Calculated properties

At the r²SCAN+rVV10 level, Ga3 Te1 [R-3m] shows a bulk modulus B0 of 51 GPa.
According to r²SCAN, strontium peroxide [I4/mmm] has a bulk modulus B0 of 86 GPa.
According to r²SCAN, Nb1 Os1 Ta2 [Fm-3m] has a bulk modulus B0 of 254 GPa.
At the r²SCAN level, YAG (YAG) shows a bulk modulus B0 of 187 GPa. As measured, it has a bulk modulus of 185 GPa (garnet, single crystal).
According to r²SCAN, tristrontium aluminate [P2_1/c] has a bulk modulus B0 of 75 GPa.
According to r²SCAN, CdSb-type zinc monoarsenide has a bulk modulus B0 of 73 GPa.
According to r²SCAN, ilmenite-type sodium niobate has a bulk modulus B0 of 87 GPa. In experiments on NaNbO3 (Pbcm), the bulk modulus is 157.5 GPa (298 K).
According to r²SCAN, FeCo4Ni7 [P-1] has a bulk modulus B0 of 215 GPa.
At the r²SCAN level, In1 Mg2 N4 Sb1 [Pmn2_1] shows a bulk modulus B0 of 131 GPa.
At the r²SCAN level, thulium(III) sulfide [Ia-3] shows a bulk modulus B0 of 73 GPa.
According to r²SCAN, Co2Ge [Pnma] has a bulk modulus B0 of 202 GPa.
At the r²SCAN level, perovskite CdVO3 shows a bulk modulus B0 of 210 GPa.
At the r²SCAN level, Cu3 Ga1 [P6_3/mmc] shows a bulk modulus B0 of 150 GPa.
At the r²SCAN level, Al3 La1 Ni2 [P6/mmm] shows a bulk modulus B0 of 111 GPa.
At the r²SCAN+rVV10 level, Hg3 Se2 Te1 [Cc] shows a bulk modulus B0 of 49 GPa.
According to r²SCAN, Ni5 P2 Sc1 [Immm] has a bulk modulus B0 of 187 GPa.
At the r²SCAN level, rubidium difluorophosphate [Pnma] shows a bulk modulus B0 of 19 GPa.
According to r²SCAN+U, beta′-molybdenum trioxide has a bulk modulus B0 of 35 GPa.
At the r²SCAN level, C2 Tb2 Te1 [C2/c] shows a bulk modulus B0 of 80 GPa.
At the r²SCAN+U level, calcite-type FeBO3 [R-3c] shows a bulk modulus B0 of 196 GPa. Measurements on it find a bulk modulus of 223.5 GPa (trigonal, 298 K, adiabatic, Hill average from measured single-crystal stiffnesses, Brillouin scattering).
At the r²SCAN level, elpasolite Rb2NaAlF6 shows a bulk modulus B0 of 50 GPa.
At the r²SCAN+rVV10 level, Ba2GeTe2Se2 [P21/m] shows a bulk modulus B0 of 30 GPa.
According to r²SCAN, Mg6 O8 Si1 [Fm-3m] has a bulk modulus B0 of 159 GPa.
At the r²SCAN level, Dy6CoTe2 [Amm2] shows a bulk modulus B0 of 58 GPa.
According to r²SCAN, barium hydroxybromide [Pnma] has a bulk modulus B0 of 25 GPa.
At the r²SCAN level, Co1 Pr1 Si1 [P4/nmm] shows a bulk modulus B0 of 61 GPa.
According to r²SCAN, ScRhSe [F-43m] has a bulk modulus B0 of 125 GPa.
According to r²SCAN+U, O4 Ti2 V1 [C2/m] has a bulk modulus B0 of 148 GPa.
At the r²SCAN+rVV10 level, Cd4 O1 S3 [Pmn2_1] shows a bulk modulus B0 of 72 GPa.
According to r²SCAN, scheelite-type ScVO4 [I41/a] has a bulk modulus B0 of 174 GPa. Experiment gives ScVO4 (zircon, I41/amd) a bulk modulus of 178 GPa (300 K, high-pressure powder XRD).
According to r²SCAN, Pa1 Pd2 Sn1 [Fm-3m] has a bulk modulus B0 of 140 GPa.
At the r²SCAN level, hexagonal epsilon-niobium nitride shows a bulk modulus B0 of 279 GPa. When NbN (hexagonal epsilon-NbN, P63/mmc) is measured, the bulk modulus is 373.3 GPa (ceramic, 300 K, ultrasonic interferometry).